Na3BP2O8 (C2/c): calculated and measured properties

Density
- calculated, r²SCAN: 2.74 g/cm³
- measured: 2.72 g/cm³ (monoclinic, X-ray density)

Volume
- calculated, r²SCAN: 11.69 Å³/atom
- measured: 11.78 Å³/atom (diffraction)